Compound  Symmetry  Case  observed  Theory  Result
tetragonal HfAgF6  No. 123  ordered P4/mmm structure with 33% unlike-atom pairs  -  r2SCAN-L  DOS within ~0.4 eV of EF 0.128 states/eV per atom
orthorhombic CdPb2ZnO4  No. 44  P = 7.5 GPa  -  PBEsol  volume per atom 14.9 Å^3/atom
beta-zirconium  No. 229  -  volume 23.72 Å³/atom (diffraction)  r²SCAN  volume per atom 22.9 Å^3/atom
trigonal ordered NbS0.5Se1.5  No. 156  -  -  LDA (VWN)  DOS within ~0.2 eV of EF 0.962 states/eV per atom